Formula; Space group; Case; Method; Remark; Result; lab value
ZrTi3S7Se; P3m1; -; vdW-DF3-opt1; -; V/N 20 A^3/atom; -
Sn2Cd4SeTe5; P3m1; -; PBEsol; without LO-TO splitting; top zone-centre optical mode 145 cm-1; -
VB3; C2/m; -; PET-OMat-S (machine-learned potential); -; V/N 8 A^3/atom; -
ScSb2S4Br; C2/m; -; SevenNet-l3i5 (machine-learned potential); -; V/N 26 A^3/atom; -
NbTiVSi6; Fmm2; -; r2SCAN; -; "EPC constant λ 0.442; electron MFP at 300 K 6.223 nm"; -
Cd2HgZn3O6; P3m1; -; MACE-MPA-0 (machine-learned potential); -; "C44 15.57 GPa; Poisson's ratio νH in the Hill approximation 0.394; polycrystalline P-wave velocity 4.487 km/s; polycrystalline transverse sound velocity 1.880 km/s; Debye temperature from elastic constants 258.0 K"; -
HgO (mercury monoxide); R3m; -; r2SCAN; doubtful: two programs disagree under PBEsol; unit-cell parameter c 25.20 Å; -
NaHfZrN3; C2/m; -; MACE-MPA-0 (machine-learned potential); -; "Hill shear modulus 71.41 GPa; VRH Young's modulus 180.2 GPa; ω_max(Γ) of the simulation cell 599.6 cm-1; formation energy referenced to the P-3m1 phases of NaHf2N3 and NaZr2N3 5.607 meV per atom; Poisson's ratio νH in the Hill approximation 0.262; polycrystalline P-wave velocity 5.574 km/s"; -
InGa6As5Sb2; Imm2; under an applied pressure of 4.5 GPa; HSEsol; -; theoretical minimum direct band gap 0.838 eV; -
BC8 elemental silicon; -; under an applied pressure of 4 GPa; LDA; -; V/N 17 A^3/atom; Si (Ia-3) at ambient pressure: volume = 18.26 Å³/atom (diffraction)
YZrF6; Fm-3m; -; SevenNet-0 (machine-learned potential); -; V/N 20 A^3/atom; -
Sb3GaAlAs5; Cm; -; LDA; -; formation enthalpy 0.0 eV per atom; -
CsScBiH; P3m1; -; r²SCAN+D3(BJ)-ATM; -; theoretical band gap 2.0 eV; -
Sr4Mg2Sb3As; Cm; -; PBEsol; -; me* 0.30 mₑ; -
Nb3Ru6MnFe2; Immm; -; r2SCAN; doubtful: the average over energy may be far from the value at the Fermi level itself, and can even change the other way; electronic DOS in a window of about ±0.4 eV centered on the Fermi energy 0.466 states/eV per atom; -
LaCrSi2; Cmcm; -; HSE06; not the ground state; lowest optical-branch frequency at the BZ center (negative for an imaginary mode) 104.7 cm-1; -
CdZn3Se3Te; Cm; -3% [001] uniaxial strain; MACE-MPA-0 (machine-learned potential); -; "strain energy per atom 3.651 meV per atom; uniaxial normal stress (compression negative) -1.429 GPa"; -
Zn2In3GaO8; R-3m; -; r²SCAN+D4; -; V/N 12 A^3/atom; -
Ba3SeTe2; Immm; -; HSE06; -; formation enthalpy -2.1 eV per atom; -
Cu2Si2S3O3; Pmm2; -; PBEsol+DMFT; -; "largest lasting magnetic moment of any d shell in the paramagnetic regime 0.025 μB; maximum equal-time d-shell moment 0.418 μB; effective mass enhancement 1.013"; -
ZrS2; P21/c; -; GFN1-xTB (tight binding); -; ω_max(Γ) of the simulation cell 372.9 cm-1; -
LaIrH6; R-3m; +2.4% equibiaxial strain in (11-20), other strain components zero; r²SCAN+D3(BJ); -; static dielectric constant κ 31; -
wurtzite gallium mononitride; -; biaxially strained by +1% in the (11-20) plane; LDA; -; theoretical minimum direct band gap 1.798 eV; unstrained GaN (wurtzite, P63mc): band gap = 3.4 eV (optical)
K2Rb2SeSO6; P3m1; -; PBE0-1/3; -; theoretical band gap 7.2 eV; -
Si3GeO8; P1; -; rigid-ion Morse (force field); doubtful; V/N 18 A^3/atom; -
ScNiF6; R-3; -; HSE06; -; largest local spin magnetic moment μ_spin 2.385 μB; -
TiTaZrAl5; P4/mmm; -; r2SCAN; -; formation enthalpy -0.4 eV per atom; -
BaMg2O3; Immm; under an applied pressure of 4 GPa; PBEsol; without LO-TO splitting; top zone-centre optical mode 550 cm-1; -
HfZrMoAu; F-43m; -; r²SCAN+rVV10; -; "electronic DOS in a window of about ±0.2 eV centered on the Fermi energy 0.761 states/eV per atom; Fermi velocity averaged over the Fermi surface 4.210 10⁵ m/s"; -
K2LaYO4; P2/m; under +1.12% shear between [010] and [001]; r2SCAN; -; "lowest optical-branch frequency at the BZ center (negative for an imaginary mode) 86.77 cm-1; average ε∞ 3.415; n∞ (orientational average) 1.848"; -
TlPd5As; P4/mmm; lattice fixed to that of CdPd5As; PBEsol; -; lowest optical-branch frequency at the BZ center (negative for an imaginary mode) 88.55 cm-1; -
CuAl3As2Se2; P-4m2; -; LDA; -; me* 0.11 mₑ; -